Calculated properties

* TiCu4 in I4/m, +4.5% biaxial strain in the (001) plane: PET-OMat-S (machine-learned potential) volume 12.9 Å³ per atom
* CuMo7 in P4/mmm: MACE-MPA-0 (machine-learned potential) volume 15.4 Å³ per atom
* Y2Sc2InN5 in C2/m: r2SCAN volume 13.0 Å³ per atom
* C2H6Zn in P21/c: r2SCAN+D3(BJ) (remark: doubtful: two programs disagree under rVV10) volume 9.3 Å³ per atom [observed: volume = 10.61 Å³/atom (150 K, diffraction)]
* Sc2InGa2N5 in I4mm: PBEsol volume 10.9 Å³ per atom
* Ag2HfSSe2 in C2/m: WC volume 22.3 Å³ per atom
* SbAlF6 in R-3: optB88-vdW volume 13.1 Å³ per atom
* Sr8Ir4CoPd3 in R3m: SevenNet-0 (machine-learned potential) volume 35.2 Å³ per atom
* HfAlGe in Cmcm, +1.5% biaxial strain in the (001) plane: LDA volume 17.4 Å³ per atom
* Mo2W5 in R-3m: EAM (force field) volume 15.9 Å³ per atom
* Co2NiAl in P4/mmm: LDA volume 10.6 Å³ per atom
* Ca2PbO3 in P-3m1: r2SCAN volume 15.1 Å³ per atom
* SnS in P21/m, (010) biaxial strain, ε = -1.5%: r2SCAN volume 24.6 Å³ per atom [observed: unstrained SnS (Pnma): volume = 24.19 Å³/atom (diffraction)]
* Sc3VC2P2 in P-3m1: r2SCAN volume 14.3 Å³ per atom
* Hf2CS MAX phase, (0001) biaxial strain, ε = -1%: PBEsol volume 14.3 Å³ per atom
* MgNb2Pt4Zn in R-3m: r2SCAN volume 16.1 Å³ per atom
* Ba2UCuO6 in Fm-3m: r2SCAN volume 14.7 Å³ per atom
* SrCu2O2 in I41/amd, (100) biaxial strain, ε = -2%: rigid-ion Morse (force field) volume 13.3 Å³ per atom
* Ir2Rh3Pt2 in C2/m: PBEsol volume 14.1 Å³ per atom
* Pd4Ag2ZnHg in P4/mmm: PBEsol volume 15.5 Å³ per atom
* α-tetrathiafulvalene (C6H4S4), at 8 GPa: rVV10 volume 10.7 Å³ per atom [observed: C6H4S4 (P21/c) at ambient pressure: volume = 13.85 Å³/atom (98 K, diffraction)]
* Ti2Fe7 in Fmmm: PBEsol volume 11.9 Å³ per atom
* K3SiTe3 in C2/m: r2SCAN volume 37.8 Å³ per atom [observed: volume = 37.13 Å³/atom (diffraction)]
* Mg2Y3 in P4/mmm, at 3 GPa: MEAM (force field) volume 26.3 Å³ per atom